Simulation summary

Task: estimate the r2SCAN meta-GGA result for ZnTiO3 in Cmc21 (+3% uniaxial strain along [010]).
Answer: lattice constant a 3.005 Å, lattice parameter b 14.12 Å, c lattice constant 5.036 Å, calculated density 5.013 g/cc, mean NN distance 1.900 Å and average lateral strain -0.814 %
Experiment gives unstrained ZnTiO3 (R-3) a density of 5.12 g/cm³ (298 K).

Task: estimate the r2SCAN+D3(BJ) result for ordered Hf0.5Ti0.5Se2 in C2/m.
Answer: lattice constant a 6.329 Å, lattice parameter b 3.658 Å, c lattice constant 12.22 Å, calculated density 6.366 g/cc, mean NN distance 2.609 Å and average distance between Ti and its 6 nearest neighbours 2.573 Å

Q: What does r2SCAN meta-GGA give for tetragonal SiS2 in I-42d (-0.8% biaxial strain in the (001) plane)?
A: The lattice constant a is 5.500 Å, the c lattice constant is 8.768 Å, the calculated density is 2.309 g/cc, the mean NN distance is 2.135 Å, the d_min(S–first shell) is 2.135 Å and the d_max from S to its first coordination shell is 2.135 Å.
When unstrained SiS2 (I-42d) is measured, a = 5.42, c = 8.718 Å (X-ray diffraction). When unstrained SiS2 (orthorhombic, Ibam) is measured, the density is 2.02 g/cm³.

Q: What does r2SCAN meta-GGA give for Ga3Al3P2Sb4 in P3m1 (-1.5% strain applied along the [11-20] axis)?
A: The lattice constant a is 4.180 Å, the c lattice constant is 20.76 Å, the calculated density is 4.483 g/cc, the mean NN distance is 2.506 Å, the d_min(Al–first shell) is 2.384 Å and the d_max from Al to its first coordination shell is 2.674 Å.

Q: What does r2SCAN meta-GGA give for Sc3ZnO in P63/m?
A: The lattice constant a is 6.133 Å, the c lattice constant is 5.135 Å, the calculated density is 4.294 g/cc and the mean NN distance is 2.344 Å.

Q: What does r2SCAN meta-GGA give for Cu5Ga in Cmmm (+1% biaxial strain in the (001) plane)?
A: The lattice constant a is 3.695 Å, the lattice parameter b is 10.79 Å, the c lattice constant is 3.614 Å, the calculated density is 8.931 g/cc, the mean NN distance is 2.538 Å and the d_min(Cu–first shell) is 2.527 Å.

Q: What does HSE06 hybrid DFT give for MgBeGe2P4 in I-4?
A: The lattice constant a is 5.419 Å, the c lattice constant is 10.71 Å, the calculated density is 3.195 g/cc, the mean NN distance is 2.277 Å, the d_min(P–first shell) is 2.214 Å and the d_max from P to its first coordination shell is 2.473 Å.

Q: What does r2SCAN meta-GGA give for TiPt2Ga in P63/mmc?
A: The lattice constant a is 4.210 Å, the c lattice constant is 8.335 Å, the calculated density is 13.18 g/cc and the mean NN distance is 2.600 Å.

Task: estimate the HSE06 hybrid DFT result for Pb2CdSnSe4 in R3m (-1.6% strain applied along the [0001] axis).
Answer: lattice constant a 4.281 Å, c lattice constant 40.88 Å, calculated density 7.381 g/cc, mean NN distance 2.975 Å, d_min(Sn–first shell) 3.001 Å and d_max from Sn to its first coordination shell 3.002 Å

Task: estimate the DFT (PBEsol) result for VWPt2 in C2/m.
Answer: lattice constant a 5.358 Å, lattice parameter b 8.039 Å, c lattice constant 2.686 Å, calculated density 17.94 g/cc, mean NN distance 2.679 Å and average distance between V and its 12 nearest neighbours 2.737 Å

Q: What does r2SCAN meta-GGA give for Sc2Ag3 in I4/mmm (at 7.5 GPa)?
A: The lattice constant a is 3.418 Å, the c lattice constant is 15.31 Å, the calculated density is 7.681 g/cc, the mean NN distance is 2.844 Å, the d_min(Sc–first shell) is 2.832 Å and the d_max from Sc to its first coordination shell is 3.418 Å.

Q: What does r2SCAN meta-GGA give for AgCuIn2S2Te2 in C2?
A: The lattice constant a is 8.400 Å, the lattice parameter b is 12.01 Å, the c lattice constant is 5.999 Å, the calculated density is 5.502 g/cc, the mean NN distance is 2.479 Å and the interaxial angle β in the conventional cell is 134.0 deg.

Q: What does r2SCAN meta-GGA give for Ir4Ni in I4/m?
A: The lattice constant a is 5.987 Å, the c lattice constant is 3.781 Å, the calculated density is 20.28 g/cc, the mean NN distance is 2.661 Å and the average distance between Ir and its 12 nearest neighbours is 2.677 Å.

Task: estimate the DFT (PBEsol) result for LaGaOTe2 in Pca21.
Answer: lattice constant a 6.037 Å, lattice parameter b 13.33 Å, c lattice constant 6.067 Å, calculated density 6.528 g/cc and mean NN distance 2.512 Å

Task: estimate the r2SCAN meta-GGA result for BaCu3O4 in Cmmm (+1.5% strain applied along the [001] axis).
Answer: lattice constant a 5.502 Å, lattice parameter b 10.96 Å, c lattice constant 4.013 Å, calculated density 5.381 g/cc, mean NN distance 2.031 Å and d_min(Cu–first shell) 1.915 Å
Experimentally, BaCu3O4 (Cmmm) has a = 5.54, b = 10.97, c = 3.94 Å (diffraction, on the paper's own axes).

Task: estimate the DFT (PBEsol) result for In3AlN3As in Pm.
Answer: lattice constant a 5.587 Å, lattice parameter b 3.500 Å, c lattice constant 7.059 Å, calculated density 5.878 g/cc, mean NN distance 2.090 Å and interaxial angle β in the conventional cell 91.89 deg

Q: What does HSE06 hybrid DFT give for SnGe5Se5Te in P3m1 (at 1 GPa)?
A: The lattice constant a is 4.000 Å, the c lattice constant is 20.81 Å, the calculated density is 5.784 g/cc, the mean NN distance is 2.701 Å, the d_min(Se–first shell) is 2.655 Å and the d_max from Se to its first coordination shell is 3.060 Å.

Task: estimate the r2SCAN meta-GGA result for Nb3Au2 in I4/mmm (biaxially strained by -1.2% in the (001) plane).
Answer: lattice constant a 3.361 Å, c lattice constant 15.47 Å, calculated density 12.78 g/cc, mean NN distance 2.831 Å, d_min(Nb–first shell) 2.830 Å and d_max from Nb to its first coordination shell 3.361 Å
When unstrained Nb3Au2 (I4/mmm) is measured, a = 3.38, c = 15.18 Å (diffraction).

Q: What does r2SCAN meta-GGA give for Ta2Fe3Ni in R-3m?
A: The lattice constant a is 4.726 Å, the c lattice constant is 12.07 Å, the calculated density is 12.55 g/cc, the mean NN distance is 2.514 Å and the average distance between Fe and its 6 nearest neighbours is 2.385 Å.

Task: estimate the r2SCAN meta-GGA result for Na5H4F in C2/m.
Answer: lattice constant a 11.13 Å, lattice parameter b 3.355 Å, c lattice constant 8.222 Å, calculated density 1.715 g/cc, mean NN distance 2.352 Å and interaxial angle β in the conventional cell 119.6 deg

Q: What does r2SCAN meta-GGA give for La2InSi2 in Immm?
A: The lattice constant a is 4.437 Å, the lattice parameter b is 6.112 Å, the c lattice constant is 9.343 Å, the calculated density is 5.881 g/cc and the mean NN distance is 2.806 Å.

Task: estimate the HSE06 hybrid DFT result for HfZr2TiO8 in I-42m (biaxially strained by -1% in the (001) plane).
Answer: lattice constant a 4.971 Å, c lattice constant 10.48 Å, calculated density 6.886 g/cc, mean NN distance 1.962 Å, d_min(Hf–first shell) 2.168 Å and d_max from Hf to its first coordination shell 2.196 Å

Task: estimate the HSE06 hybrid DFT result for Sc2AlN3 in Immm (-1.5% uniaxial strain along [001]).
Answer: lattice constant a 3.069 Å, lattice parameter b 4.456 Å, c lattice constant 9.048 Å, calculated density 4.265 g/cc, mean NN distance 2.115 Å and d_min(N–first shell) 2.080 Å

Task: estimate the r2SCAN meta-GGA result for PtAuSn4 in P4/mmm.
Answer: lattice constant a 4.659 Å, c lattice constant 6.635 Å, calculated density 9.995 g/cc and mean NN distance 2.840 Å